First-principles data

cubic BAs (F-43m) by DFT (LDA) → theoretical energy gap 1.10 eV [observed: band gap 1.8 eV (approximate value)]
B2 CsBr by DFT-PBEsol → a-axis lattice constant 4.247 Å, crystallographic density D<sub>x</sub> 4.614 g/cm^3, mean NN distance 3.678 Å [observed: a = 4.29 Å (CsCl type), density 4.44 g/cm³ (cubic)]
hexagonal BaAlGa (P-6m2, No. 187) by PBE+D3(BJ) → volume per atom 29.5 Å^3/atom
B1 BaS, ε<sub>biax</sub> = -1.5% in the (111) plane by GW (G₀W₀@PBE) → theoretical energy gap 3.39 eV [observed: unstrained BaS (Fm-3m): band gap 4.0 eV]
NaCl-type NaBr by r2SCAN+D4 → volume per atom 25.8 Å^3/atom [observed: volume 26.64 Å³/atom (diffraction)]
orthorhombic AgAl (Pmmn, No. 59) by WC → electronic density of states near the Fermi level (within about 0.2 eV) 0.230 states/eV per atom, Fermi velocity averaged over the Fermi surface 9.285 10⁵ m/s
δ-AuSn (P6<sub>3</sub>/mmc, No. 194), ε<sub>biax</sub> = +1% in the (11-20) plane by DFT-PBEsol → theoretical energy gap 0.00 eV [observed: unstrained AuSn (B8_1, P63/mmc): band gap 0 eV (a metal, no gap)]
chalcopyrite CuGaSe<sub>2</sub> by PET-OMAD-S (machine-learned potential) → G<sub>VRH</sub> 27.46 GPa, Young's modulus E in the Hill approximation 72.47 GPa, stiffness matrix element C11 88.81 GPa, stiffness matrix element C12 56.16 GPa, stiffness matrix element C13 55.91 GPa, stiffness matrix element C33 88.38 GPa
rock-salt LaSb (Fm-3m) by PBE+D3 → theoretical energy gap 0.00 eV [observed: band gap 0 eV (NaCl type, a metal, no gap)]
delta-TiH2 (Fm-3m), at 3 GPa by DFT-PBE → volume per atom 7.1 Å^3/atom [observed: TiH2 (Fm-3m) at ambient pressure: volume 7.42 Å³/atom (diffraction)]
rock-salt ZrC (Fm-3m), +3% uniaxial strain along [110], other dimensions held by DFT-PBEsol → mean NN distance 2.334 Å, minimum first-shell coordination distance d<sub>min</sub> of Zr 2.334 Å, longest Zr–neighbour distance in the first coordination sphere 2.370 Å
tetragonal ordered Sc<sub>0.5</sub>Al<sub>0.5</sub>N (P4/mmm, No. 123), under uniaxial strain of +2.4% in the [110] direction by GW (G₀W₀@PBE) → theoretical energy gap 1.73 eV
trigonal PtCuAl (P3m1, No. 156) by DFT (r2SCAN) → lowest optical phonon frequency at Γ (imaginary shown as negative) 84.26 cm-1, ab-plane electron-phonon resistivity at 300 K 9.425 μΩ·cm, e-ph resistivity at 300 K (I ∥ c) 7.619 μΩ·cm, e-ph coupling constant 0.389, electronic mean free path ℓ at 300 K 10.09 nm
cubic TiNbMoRh (F-43m, No. 216) by DFT-PBEsol → B<sub>0</sub> 223 GPa
antifluorite Li<sub>2</sub>Te by PET-OMAD-S (machine-learned potential) → volume per atom 22.3 Å^3/atom [observed: volume 22.93 Å³/atom (diffraction)]
T2-MgAl2C2 (P-3m1), +2% uniaxial strain along [11-20] by PBEsol+D3(BJ) → theoretical min. direct gap 2.652 eV
tetragonal HfSnO<sub>4</sub> (I4<sub>1</sub>md, No. 109) by DFT-PBE → hole conductivity effective mass (directional harmonic mean) 1.815 mₑ, mixing enthalpy with respect to P42/mnm SnO<sub>2</sub> and P42/mnm HfO<sub>2</sub> 28.82 meV per atom
cubic In<sub>4</sub>SbN<sub>3</sub> (P-43m, No. 215) by hybrid DFT (HSE06) → theoretical energy gap 0.00 eV
tetragonal ordered Ga<sub>0.5</sub>Al<sub>0.5</sub>N (P4/mmm, No. 123), under 20 GPa pressure by DFT-PBEsol → volume per atom 8.3 Å^3/atom
cassiterite (SnO<sub>2</sub>), ε<sub>biax</sub> = -0.75% in the (001) plane by AM05 → hole conductivity effective mass (directional harmonic mean) 1.447 mₑ, strain energy 1.169 meV per atom, average in-plane stress (σ<sub>xx</sub> + σ<sub>yy</sub>)/2 (tensile > 0) -1.996 GPa
2H-SiC by r2SCAN+rVV10 → volume per atom 10.3 Å^3/atom [observed: volume 10.34 Å³/atom (diffraction)]
B2 IrAl (Pm-3m) by DFT-PBEsol → volume per atom 13.3 Å^3/atom
trigonal Sn<sub>2</sub>Cu (P-3m1, No. 164) by SevenNet-l3i5 (machine-learned potential) (remark: doubtful: it relaxed to a cell whose proportions differ from the given one's by over 8%) → volume per atom 22.8 Å^3/atom
Al2GaN3 (Immm) by DFT-PBEsol → effective mass of electrons 0.38 mₑ